Simulation summary

Compound & Space group & Case & Theory & Remark & Result & expt. \\
\hline
NaLi2CrO4 & I-42m & - & DFT (r2SCAN) & - & lattice parameter a 4.949 angstrom; lattice parameter c 7.329 angstrom; calculated density 2.829 g cm⁻³; average nearest-neighbor distance 1.855 angstrom & - \\
Au3NO3Se & R3c & - & DFT-PBEsol & - & elastic stiffness c13 42.45 GPa; elastic stiffness c33 76.15 GPa; elastic stiffness c44 14.51 GPa; Poisson's ratio from the Hill-averaged bulk and shear moduli 0.406; polycrystalline longitudinal elastic wave velocity vl 2.705 km s⁻¹; polycrystalline shear wave velocity 1.075 km s⁻¹ & - \\
Mn3SnGe2 & P6/mmm & - & DFT (r2SCAN) & - & volume 16.2 Å3/atom & - \\
CsNiF3 & Pm-3m & - & MACE-MPA-0 (machine-learned potential) & not the ground state & volume 15.4 Å3/atom & CsNiF3 (P63/mmc): volume = 17.60 Å³/atom (diffraction) \\
Ga2TeSe & P-3m1 & P-3m1 order with 17% unlike pairs & DFT (LDA) & - & ΔHf -0.40 eV per atom & - \\
Ir6NiRu & Cmmm & +2.4% biaxial strain in the (001) plane & MACE-MPA-0 (machine-learned potential) & - & elastic strain energy 35.19 meV atom⁻¹; avg. in-plane stress (+ = tension) 16.01 GPa & - \\
Ga6AlP6As & R3m & - & hybrid DFT (HSE06) & - & lattice parameter a 3.881 angstrom; lattice parameter c 66.56 angstrom; calculated density 4.051 g cm⁻³; average nearest-neighbor distance 2.369 angstrom; min. P–1NN distance 2.361 angstrom; largest P–ligand distance in the first coordination shell 2.373 angstrom & - \\
MgCd4Zn3S8 & P3m1 & - & DFT (LDA) & - & me* 0.14 m₀ & - \\
HgSb2SeSCl2 & Cm & - & hybrid DFT (HSE06) & - & strong-absorption onset (α = 10 μm⁻¹) 1.792 eV; 589 nm reflectivity 36.61 %; refractive index at a wavelength of 589 nm 3.776; extinction coefficient k at 589 nm 1.008; refractive index at a wavelength of 193 nm 1.116; extinction coefficient k at 193 nm 1.952 & - \\
NbMo2CrN4 & P3m1 & P3m1 order with 9% unlike pairs & LAK & - & density of states within about 0.4 eV of the Fermi energy 0.547 states/eV per atom & - \\
La2NiCuSi4 & Amm2 & (001) biaxial strain, ε = +1.2% & DFT-PBEsol & - & density of states within about 0.2 eV of the Fermi energy 0.291 states/eV per atom; elastic strain energy 2.772 meV atom⁻¹; avg. in-plane stress (+ = tension) 2.059 GPa & - \\
PtTeO & P4/mmm & - & OFR2 & - & density of states within about 0.4 eV of the Fermi energy 0.531 states/eV per atom & - \\